{"formula": "Ti2TaSn", "sg": "Cmcm", "xc": "DFT-r2SCAN", "ΔEf [eV atom⁻¹]": -0.30}
{"formula": "TiVGeC", "sg": "P63mc, #186", "xc": "DFT-r2SCAN", "ΔEf [eV atom⁻¹]": -0.71}
{"formula": "Ba11(CN2)2N6", "sg": "P42/mnm, #136", "xc": "DFT-r2SCAN", "ΔEf [eV atom⁻¹]": -0.71}
{"formula": "Sc4AsS3", "sg": "I4/mmm, #139", "xc": "DFT-r2SCAN", "ΔEf [eV atom⁻¹]": -2.00}
{"formula": "TiO(SO4)", "sg": "C2/c", "xc": "DFT-r2SCAN", "ΔEf [eV atom⁻¹]": -2.22, "experimental value": "TiO(SO4) (phase not stated): formation enthalpy = -1637 kJ/mol (298 K)"}
{"formula": "Cr6O11", "sg": "P-1, #2", "xc": "DFT-HSE06", "ΔEf [eV atom⁻¹]": -2.00}
{"formula": "1T-GeTe2", "sg": "P-3m1, #164", "xc": "r2SCAN+rVV10", "ΔEf [eV atom⁻¹]": 0.08}
{"formula": "Sc5Ga3", "sg": "C2/m", "xc": "DFT-r2SCAN", "ΔEf [eV atom⁻¹]": -0.60, "experimental value": "Sc5Ga3 (P63/mcm): formation enthalpy = -475.2 kJ/mol (powder, 298 K, direct synthesis calorimetry)"}